Simulation summary

Compound; Space group; System; Theory; Remark; Result; experiment
MgAl2O4; Cmcm; Cd substituting for Al, 1 in 20; optB88-vdW; -; "net spin magnetic moment per cell 1 μB; maximum local spin moment 0.258 μB"; -
CdSr2O3; #164; (10-10) surface plane, 12.3 Å thick film; MACE-MPA-0 (machine-learned potential); -; surface energy per unit area 1.16 J/m2; -
Hg2CdTe3; #22; Ga substitutional on Hg (GaHg), 1 out of 10; r²SCAN; -; D(E) averaged from about 0.4 eV below to about 0.4 eV above EF 0.355 states/eV per atom; -
RaLi2GeSe4; #121; -; PET-MAD-S 1.6 (machine-learned potential); -; "c44 17.09 GPa; νH 0.328; longitudinal sound speed in the polycrystalline material 3.568 km s⁻¹; S-wave velocity of the polycrystalline material 1.804 km s⁻¹; Debye temperature (elastic) 199.6 K"; -
BiGaNi5; #123; neutral Bi on the Ni site (BiNi) (12-fold site), supercell size: 28 atoms; GGA-PBEsol; -; D(E) averaged from about 0.4 eV below to about 0.4 eV above EF 0.592 states/eV per atom; -
AlIn6Sb7; #1; neutral In vacancy (VIn) (site 4 of 6), 28-atom supercell, elemental reference states; HSE; doubtful: it includes the strain energy of another functional's geometry; formation energy E_f 3.08 eV; -
ZnCuAgGeTe4; #82; -; HSE; -; D(E) averaged from about 0.4 eV below to about 0.4 eV above EF 0.030 states/eV per atom; -
CuAgBa2Te2F2; #115; neutral Te vacancy (VTe), 32-atom supercell, elemental reference states; SCAN+rVV10; doubtful: it includes the strain energy of another functional's geometry; formation energy E_f 2.12 eV; -
CuC4N2H4Cl2; #12; -; r2SCAN+D3(BJ); -; atomic volume 11.3 Å^3/atom; volume 11.75 Å³/atom (295 K, diffraction)
ordered Ta0.5Nb0.5Mo3; #123; neutral Nb on the Mo site (NbMo) (site 3 of 3), supercell size: 32 atoms; r²SCAN; -; D(E) averaged from about 0.4 eV below to about 0.4 eV above EF 0.512 states/eV per atom; -
SnPd2BaSb; #129; neutral Sn vacancy (VSn), 30-atom supercell, elemental reference states; HSE; doubtful: it includes the strain energy of another functional's geometry; formation energy E_f 1.93 eV; -
Hf3GaN2; P63/mmc; Si substituting for Ga, 25% Si; r2SCAN+SOC; -; D(E) averaged from about 0.4 eV below to about 0.4 eV above EF 0.307 states/eV per atom; -